1. yttrium orthotantalate [P21]: PBE mean electron mass 1.42 electron masses
2. Si3Ge2Sn [P3m1]: PBEsol (remark: without LO-TO splitting) top optical phonon 464 cm⁻¹
3. HfSnS2Se2 [P2/m], sheet, 1 layer: PBE+D3(BJ) (remark: doubtful) work function 6.09 eV
4. GaAlO3 [Cm], neutral Ga-site vacancy (6-fold site), 30-atom cell, chemical potentials of the pure elements: MACE-MPA-0 (machine-learned potential) defect formation energy 9.55 eV
5. hafnium mononitride [Fm-3m], substitutional Sn impurity at the Hf site, 1 out of 16: TPSS density of states within about 0.4 eV of the Fermi level 0.294 states/eV per atom
6. BaSrTiSnO6 [Pmm2], neutral Ti interstitial, 30-atom cell, from the pure elements: r²SCAN (remark: doubtful: it includes the strain energy of another functional's geometry) defect formation energy 5.60 eV
7. TaWS4 [Cm], isolated sheet, 4L: vdW-DF-cx density of states within about 0.2 eV of the Fermi level 0.411 states/eV per atom
8. TaVO5 [P21/m], (0 1 0) surface plane, 5.6 Å thin film: r²SCAN calculated band gap 2.37 eV
9. Ge2Si3C3Sn2 [R3m]: r²SCAN density of states within about 0.2 eV of the Fermi level 0.093 states/eV per atom
10. PbHgTe2 [R3m], isolated sheet, 2L: optB86b-vdW mean electron mass 0.05 electron masses
11. InGeSbTe4 [R3m]: LDA density of states within about 0.4 eV of the Fermi level 0.324 states/eV per atom
12. AuCu3Sn4 [P-3m1], (10-10) surface plane, 7.2 Å thin film: MACE-MPA-0 (machine-learned potential) surface energy 0.57 J/m²
13. CsAg3Cl4 [Pm-3m]: PBEsol density 4.839 g/cm³, mean distance to the nearest neighbour 2.950 Å, lattice constant a 5.900 Å, mean distance from Cs to its 6 nearest neighbours 2.950 Å, mean distance from Ag to its 6 nearest neighbours 2.950 Å
14. CuAl5 [P2/m]: PW91 density of states within about 0.2 eV of the Fermi level 0.387 states/eV per atom
15. Ga2Al3P3As2 [Imm2], neutral Ga-on-Al antisite defect (site 2 of 2), 30 atoms per supercell: HSE06@PBE calculated widest gap near the Fermi level 2.185 eV, calculated gap between filled and empty levels 2.185 eV
16. Cs2KRbS6 [Cm]: PBE energy of mixing from CsRbS3 and CsKS3 in the Cmc21 structure 0.850 meV/atom
17. SnCuO2 [P4mm]: rVV10 (remark: doubtful) density of states within about 0.2 eV of the Fermi level 0.358 states/eV per atom
18. Hf2V2CN3 [C2/m], (0 1 0) surface plane, 7.7 Å thin film: PBEsol surface energy 2.84 J/m²
19. CrB-type strontium monosilicide: PBE lattice constant a 4.819 Å, lattice constant b 11.40 Å, lattice constant c 4.052 Å, density 3.452 g/cm³, mean distance to the nearest neighbour 2.880 Å, shortest distance between two atoms 2.497 Å [measured: a = 4.826, b = 11.337, c = 4.052 Å (on the paper's own axes), density 3.49 g/cm³ (X-ray)]
20. α-SnO [P4/nmm]: PBE+D3(BJ) volume 17.5 Å³ per atom [measured: volume 17.46 Å³/atom (diffraction)]
21. α-cristobalite SiO2 [P41212], (100) surface, 10.1 Å film: PBEsol calculated band gap 2.59 eV [measured: bulk SiO2 (P3121): band gap 8.6 eV (XPS valence edge plus core-level electron energy loss onset)]
22. TaW2 [Fmmm], (0 0 1) surface plane, 6.8 Å thin film: PW91 work function 4.56 eV
23. YScIn2N4 [Cm]: PBE shear modulus (Hill average) 95.88 GPa, Young's modulus (Hill average) 240.7 GPa, Poisson's ratio (Hill average) 0.255
24. In3Al3P2Sb4 [P3m1], neutral In-site vacancy (next to 4 Sb), 36-atom cell, chemical potentials of the pure elements: LDA (remark: doubtful: it includes the strain energy of another functional's geometry) defect formation energy 2.04 eV